Computed values

r2SCAN+U+rVV10 gives TlMoCl<sub>6</sub> (space group R-3m, no. 166) (remark: the magnetic order is undecided) a net magnetic moment μ of 0.1 Bohr magnetons per atom.
r2SCAN+U gives SrLaVO<sub>4</sub> (space group I4mm, no. 107) a volume per atom of 14 Å³ per atom.
BEEF-vdW gives Fe<sub>2</sub>Se<sub>3</sub> (space group Cc, no. 9) a volume per atom of 25 Å³ per atom.
r2SCAN predicts that Li2S (space group P-62m) has a theoretical E<sub>g</sub>^dir of 4.17 eV.
r2SCAN+rVV10 gives ClF6O2Ru (space group No. 13) a net magnetic moment μ of 0.0 Bohr magnetons per atom.
PBE gives calcite-type AlBO<sub>3</sub> a bulk modulus B<sub>0</sub> of 203 GPa. In the lab, AlBO3 (R-3c) shows a bulk modulus of 207.2 GPa (synchrotron powder XRD in a diamond anvil cell at room temperature).
HSE06 gives Sr<sub>2</sub>PdH<sub>4</sub> (space group Cmc2<sub>1</sub>, no. 36) a theoretical band-gap energy of 2.1 eV.
HSE06 gives Ag2Se (space group Fd-3m) a theoretical band-gap energy of 3.4 eV. As measured, Ag2Se (β, orthorhombic, P212121) has a band gap of 0.15 eV (bulk).
r2SCAN+rVV10 gives Ce<sub>2</sub>(CN<sub>2</sub>)N<sub>2</sub> (space group P-3m1, no. 164) a theoretical E<sub>g</sub>^dir of 1.27 eV.
r2SCAN+U predicts that NiMnF<sub>6</sub> (space group R-3, no. 148) has a specific capacity Q at full Li insertion of 114 mAh/g and an average Li intercalation voltage of 4.42 V.
r2SCAN gives Rb<sub>3</sub>Cd<sub>2</sub>F<sub>7</sub> (space group I4/mmm, no. 139) a volume per atom of 18 Å³ per atom.
r2SCAN predicts that K<sub>2</sub>CoMnS<sub>4</sub> (space group P2/c, no. 13) has a maximum on-site magnetic moment of 3.10 μ_B, a μ<sub>0M</sub> of 0.00 T and an energy change from FM to the most stable non-FM ordering of -272 meV per magnetic atom.